Computed values

orthorhombic SrAu₂In₂ (Pnma) | r2SCANh | cell volume per atom: 24.7 Å^3/atom [expt.: volume = 24.10 Å³/atom (273 K, diffraction)]
TiCuAl (Imma) | GGA-PBEsol | cell volume per atom: 14.2 Å^3/atom